Computed values

Task: estimate the SCAN result for Sn₂GeSeTe₂ in P3̄m1.
Answer: formation energy -0.2 eV atom⁻¹

Q: What does PBE give for TiCr₂Si₆ in C222?
A: The formation energy is -0.4 eV atom⁻¹.

Task: estimate the PBE result for H2NbBiO6 in R-3.
Answer: formation energy -1.2 eV atom⁻¹

Task: estimate the PBEsol result for LaCu₂Ge₂ in I4/mmm.
Answer: formation energy -0.6 eV atom⁻¹

Q: What does LAK give for α-WO₃ in P4/nmm (remark: doubtful: it includes the strain energy of another functional's geometry)?
A: The formation energy is -2.4 eV atom⁻¹.
As measured, WO3 (P21/c) has a formation enthalpy of -842.9 kJ/mol.

Q: What does SevenNet-l3i5 (machine-learned potential) give for ZnSiN₂ in P3m1?
A: The formation energy is -0.5 eV atom⁻¹.

Task: estimate the MACE-MPA-0 (machine-learned potential) result for Ca₃TaCAs₂ in P6̄m2.
Answer: formation energy -0.3 eV atom⁻¹

Task: estimate the LDA result for CdSn₅S₆ in Cmm2.
Answer: formation energy -0.3 eV atom⁻¹

Q: What does PBE+U give for Pb₅ZrV₄O₁₅ in Pmm2?
A: The formation energy is -2.3 eV atom⁻¹.

Q: What does PBE give for PbZnS₂ in P6̄m2 (remark: doubtful: it includes the strain energy of another functional's geometry)?
A: The formation energy is -0.3 eV atom⁻¹.

Task: estimate the LDA result for RuNi₃Si₄ in Pm (remark: doubtful: it includes the strain energy of another functional's geometry).
Answer: formation energy -0.6 eV atom⁻¹

Q: What does PET-MAD-S 1.6 (machine-learned potential) give for ordered WS₀.₅Se₁.₅ in P3m1 (remark: doubtful: it includes the strain energy of another functional's geometry)?
A: The formation energy is -0.7 eV atom⁻¹.

Q: What does SCAN give for Au2CuSn3 in C2/m (remark: doubtful: it includes the strain energy of another functional's geometry)?
A: The formation energy is -0.2 eV atom⁻¹.

Q: What does PET-OMat-S+D3(BJ) (machine-learned potential) give for In8Se5S3 in P3m1?
A: The formation energy is -0.5 eV atom⁻¹.

Q: What does SevenNet-l3i5 (machine-learned potential) give for Mn₆RuPtC₂ in P4/mmm?
A: The formation energy is -0.1 eV atom⁻¹.

Task: estimate the PET-OMAD-S+D3(BJ) (machine-learned potential) result for Cd₂AsI in P3m1.
Answer: formation energy -0.2 eV atom⁻¹

Q: What does SevenNet-0+D3(BJ) (machine-learned potential) give for ZrGeO₄ in Pmn2₁?
A: The formation energy is -2.5 eV atom⁻¹.

Task: estimate the PBEsol result for AsGa₂AlSb₄ in P4̄m2.
Answer: formation energy 0.1 eV atom⁻¹

Q: What does WC give for MgMnTe₂ in Cm (remark: doubtful: it includes the strain energy of another functional's geometry)?
A: The formation energy is -0.4 eV atom⁻¹.

Q: What does PBE+U give for MgNi11O16 in C222?
A: The formation energy is -1.2 eV atom⁻¹.

Task: estimate the MACE-MPA-0 (machine-learned potential) result for Ca₂HfPbO₆ in P4/mmm.
Answer: formation energy -2.5 eV atom⁻¹

Q: What does PBE give for BaCaLuAsO₆ in P4₂/mmc?
A: The formation energy is -2.6 eV atom⁻¹.

Q: What does PBE give for alpha-BiNbO₄?
A: The formation energy is -2.1 eV atom⁻¹.

Task: estimate the PBE result for ZrSnS₄ in C2/m (remark: doubtful: it includes the strain energy of another functional's geometry).
Answer: formation energy -0.8 eV atom⁻¹

Q: What does LDA give for B2 RuSc in Pm-3m?
A: The formation energy is -0.6 eV atom⁻¹.
Experimentally, RuSc (Pm-3m) has a formation enthalpy of -89 kJ/mol, or -0.461 eV per atom (give or take 0.023, by direct synthesis calorimetry).

Task: estimate the PBE result for ordered Ta₁.₆Nb₀.₄Si in C2/m (remark: doubtful: it includes the strain energy of another functional's geometry).
Answer: formation energy 0.0 eV atom⁻¹

Task: estimate the PBE result for Sc4Rh3Pd6Ni3 in P-6m2.
Answer: formation energy -0.6 eV atom⁻¹

Q: What does LDA give for MoReTe₄ in P6̄m2 (remark: doubtful: it includes the strain energy of another functional's geometry)?
A: The formation energy is 0.0 eV atom⁻¹.

Task: estimate the LDA result for HgCdSeTe in R3m.
Answer: formation energy -0.3 eV atom⁻¹

Q: What does PBEsol give for a nanosheet of ordered TaSe₁.₅S₀.₅?
A: The formation energy is -0.9 eV atom⁻¹.

Task: estimate the r2SCAN result for Pb₂TiSnO₆ in Pmm2 (remark: doubtful: it includes the strain energy of another functional's geometry).
Answer: formation energy -2.1 eV atom⁻¹

Task: estimate the LDA result for Tl2InGaSe4 in I-42m.
Answer: formation energy -0.5 eV atom⁻¹